1. FeN (F-43m): r2SCAN, at 300 K with vibrations r2SCAN volume at 300 K including vibrational effects 11.00 Å3/atom [experiment: volume = 9.99 Å³/atom (diffraction)]
2. Ga2Ca5Sb6 (Pbam): r2SCAN+rVV10, at 300 K with vibrations r2SCAN volume at 300 K including vibrational effects 29.14 Å3/atom
3. Sc4Sb3Te (Cmmm): r2SCAN+rVV10, at 300 K with vibrations r2SCAN volume at 300 K including vibrational effects 25.42 Å3/atom
4. V2Li6O7 (P-1): r2SCAN, at 300 K with vibrations r2SCAN volume at 300 K including vibrational effects 9.10 Å3/atom
5. Rh2CaO4 (Pnma): r2SCAN, at 300 K with vibrations r2SCAN volume at 300 K including vibrational effects 10.94 Å3/atom [experiment: volume = 10.48 Å³/atom (diffraction)]
6. HgNi2Y2 (Cmmm): r2SCAN, at 300 K with vibrations r2SCAN volume at 300 K including vibrational effects 20.17 Å3/atom
7. NiGeF6 (R-3): r2SCAN, at 300 K with vibrations r2SCAN volume at 300 K including vibrational effects 11.72 Å3/atom